First-principles data

## hexagonal WO3 [P6/mmm]
r2SCAN results
volume per atom: 15.1 Å³/atom
observed: volume 14.99 Å³/atom (diffraction)

## Hf1 O6 Pb2 Sn1 [P4/mmm]
LDA results
volume per atom: 13.4 Å³/atom

## chalcopyrite beryllium silicon nitride [I-42d], ε_[001] = +2.4%, uniaxial
PBEsol results
volume per atom: 8.4 Å³/atom
observed: unstrained BeSiN2 (Pna21): volume 8.36 Å³/atom (diffraction)

## Ge1 Si1 [R-3m]
PET-OMat-S (machine-learned potential) results
volume per atom: 22.0 Å³/atom

## C2 Ge1 Sn3 [P3m1], 4 GPa
PBE results
volume per atom: 19.4 Å³/atom

## Co3 Ir1 Si4 [R3], ε_[0001] = +1%, uniaxial
r2SCAN results
volume per atom: 11.3 Å³/atom

## Si8 Ti3 V1 [Pmm2]
PET-OMAD-S (machine-learned potential) results
volume per atom: 13.6 Å³/atom

## pucherite (bismuth vanadium tetraoxide)
PBE results
volume per atom: 13.8 Å³/atom
observed: volume 13.46 Å³/atom (diffraction)

## Mg1 S3 Sn1 [P1]
r2SCAN results
volume per atom: 22.1 Å³/atom

## F4 Hg1 Mg1 [Cmmm], (100) plane strained biaxially by -0.8%
PBE results
volume per atom: 14.2 Å³/atom

## iridium [Im-3m]
MEAM (force field) results
volume per atom: 14.9 Å³/atom
observed: Ir (Fm-3m): volume 14.15 Å³/atom (diffraction)

## Li1 Nb2 O6 Rb1 [R32]
PBE results
volume per atom: 12.7 Å³/atom

## ditantalum pentoxide [Pmm2], (001) plane strained biaxially by +3.6%
PBEsol results
volume per atom: 13.0 Å³/atom
observed: unstrained Ta2O5 (Pmmm): volume 12.73 Å³/atom (diffraction)

## Mo2 Nb2 S1 Se7 [P3m1]
LDA results
volume per atom: 20.0 Å³/atom

## MnCoCuPb [F-43m]
PBE results
volume per atom: 15.1 Å³/atom

## Ge3 Ni4 Si1 [Pmn21], ε_[001] = +2%, uniaxial
LDA results
volume per atom: 12.5 Å³/atom

## moganite (silicon(IV) oxide)
non-SCC DFTB (tight binding) results
volume per atom: 12.5 Å³/atom
observed: volume 12.67 Å³/atom (298 K, diffraction)

## indium mononitride [P63/mmc]
PBEsol results
volume per atom: 12.9 Å³/atom
observed: InN (P63mc): volume 15.39 Å³/atom (diffraction)

## Pb1 Sn1 Zn2 [Pm], (001) plane strained biaxially by -2%
PBE results
volume per atom: 22.5 Å³/atom

## Ta2NbCo9 [P-3m1], at 2.5 GPa
SevenNet-0 (machine-learned potential) results
volume per atom: 12.0 Å³/atom

## Hg1 S1 Se1 Zn1 [P3m1]
r2SCAN results
volume per atom: 24.4 Å³/atom

## Fe6GaSn [P-6m2], at 2.5 GPa
PBE results
volume per atom: 12.9 Å³/atom

## C54 titanium digermanide, (001) plane strained biaxially by -2.25%
PBEsol results
volume per atom: 15.0 Å³/atom
observed: unstrained TiGe2 (Fddd): volume 15.97 Å³/atom (diffraction)

## CuRh2Se4 [Fd-3m], at 10 GPa
PET-OMAD-S (machine-learned potential) results
volume per atom: 17.5 Å³/atom